Computed values

* Ni7 V1 (space group No. 187), same cell size and shape as HfNi7: rVV10 max. atomic spin moment ms 0.100 μ_B
* Sn1 Zr2 (space group No. 129), same cell size and shape as Zr2Ge: PET-MAD-S 1.6 (machine-learned potential) C44 30.01 GPa, ν (Hill average) 0.408
* hexagonal CdTe, +2.4% [11-20]/[1-100] shear strain: HSE06 calculated minimum direct band gap 1.492 eV, harmonic average of the effective mass of holes over crystal directions 0.273 m_e, ΔE vs. the undeformed cell 0.870 meV atom⁻¹, shear stress component 0.329 GPa [expt.: CdTe (P63mc): band gap 1.47 eV (film, UV-Vis absorption); unstrained CdTe (zincblende, F-43m): hole mass 0.75 m_e]
* C22H19NOSe (space group No. 1), 1 GPa: HSE06+D3(BJ) calculated minimum direct band gap 3.100 eV
* Ti3Ru5 (space group Cmmm): LDA calculated band gap 0.0 eV
* Bi1 Mn2 Sb1 (space group No. 166): PBEsol incompressibility 63 GPa
* TaPt2SSe5 (space group P3m1): LDA volume per atom 20 A^3/atom
* ordered Hf0.25Zr0.75S0.75Se1.25 (space group No. 8), +3% [010]/[100] shear strain: HLE16 calculated band gap 0.8 eV
* W2Co3Al3 (space group P4mm): GAM volume per atom 13 A^3/atom
* 36H-SiC, +2.25% [0001]/[11-20] shear strain: PBEsol effective mass of electrons 0.51 m_e [expt.: unstrained SiC (α, wurtzite, P63mc): electron mass 0.6 m_e]
* Au2 Fe1 Mn5 N2 (space group No. 139): v2-sregTM density of states within about 0.2 eV of the Fermi energy 0.487 states/eV per atom, electron spin polarization in an energy window around EF -36.74 %, max. atomic spin moment ms 3.396 μ_B
* As2 Cu3 La1 (space group No. 164): OFR2 (remark: doubtful: it includes the strain energy of another functional's geometry) formation enthalpy -0.6 eV per atom
* Zr6CAs (space group R-3): PBEsol formation enthalpy -0.4 eV per atom
* C1 Gd2 (space group No. 166): PBEsol total magnetic moment per atom 5.1 Bohr magnetons per atom [expt.: saturation moment per atom 5.2 μB (anti-CdCl2-type layered rhombohedral, single crystal, 2 K, vibrating sample magnetometry)]
* Al1 B2 P4 Sb1 (space group No. 156), same cell size and shape as GaAlB2P4: TASK density of states within about 0.2 eV of the Fermi energy 0.377 states/eV per atom
* Co3 Ga2 Ge1 Sn1 (space group No. 15), ferromagnetic configuration: r2SCAN total magnetic moment per atom 0.2 Bohr magnetons per atom
* Fe1 P4 V3 (space group No. 6): r2SCAN (remark: doubtful) density of states within about 0.2 eV of the Fermi energy 0.430 states/eV per atom, electron spin polarization in an energy window around EF 7.90 %, max. atomic spin moment ms 1.837 μ_B
* ordered Zr0.25Ti0.75O2 (space group No. 6), ε_[010] = +1.2%, uniaxial: HSE06 calculated band gap 4.1 eV
* FePdNi (space group I4mm): r2SCAN formation enthalpy -0.1 eV per atom
* Cl2 F1 I1 (space group No. 2): rVV10 shear modulus (VRH average) 6.23 GPa, VRH Young's modulus 16.21 GPa, ν (Hill average) 0.300
* Nb1 O5 V1 (space group No. 9): PBEsol+U calculated band gap 2.1 eV
* Ge2 Pt2 Y1 (space group No. 129): LDA density of states within about 0.2 eV of the Fermi energy 0.550 states/eV per atom
* Pd1 Ta4 V1 (space group No. 38), ε_[100] = +3%, uniaxial: rSCAN calculated band gap 0.0 eV
* Au1 In3 Ti4 (space group No. 123): rev-vdW-DF2 density of states within about 0.2 eV of the Fermi energy 0.903 states/eV per atom
* Al2 Ge1 Ru2 Ta1 (space group No. 139): PET-OMat-S (machine-learned potential) min. optical phonon freq. at Γ (imag. as negative) 70.27 1/cm
* Pt5 Sb1 Sc1 (space group No. 123), ε_[100] = +2.4%, uniaxial: r2SCAN density of states within about 0.2 eV of the Fermi energy 0.146 states/eV per atom, ΔE vs. the undeformed cell 4.786 meV atom⁻¹, uniaxial stress σ (positive in tension) 3.809 GPa
* Ge1 S1 Se1 (space group No. 46): r2SCAN+D3(BJ) volume per atom 28 A^3/atom
* Co5 Fe3 Pd2 (space group No. 156): PBEsol+DMFT largest persistent d-electron local moment in the paramagnet 2.383 μ_B, largest equal-time local magnetic moment of any d shell 2.684 μ_B
* Ag1 Cu3 Mo2 Nb2 (space group No. 99), (001) biaxial strain, ε = -0.8%: r2SCAN volume per atom 15 A^3/atom
* Pt5Ni (space group P4/mmm), spins alternating (110) planes: PBEsol D_calc 20.09 g/cm^3, mean distance to the closest neighbouring atom 2.661 Å
* Cu3 W1 (space group No. 139): MACE-MPA-0 (machine-learned potential) volume per atom 13 A^3/atom
* ordered In0.75Ga0.25As (space group No. 139), 1 GPa: r2SCAN volume per atom 22 A^3/atom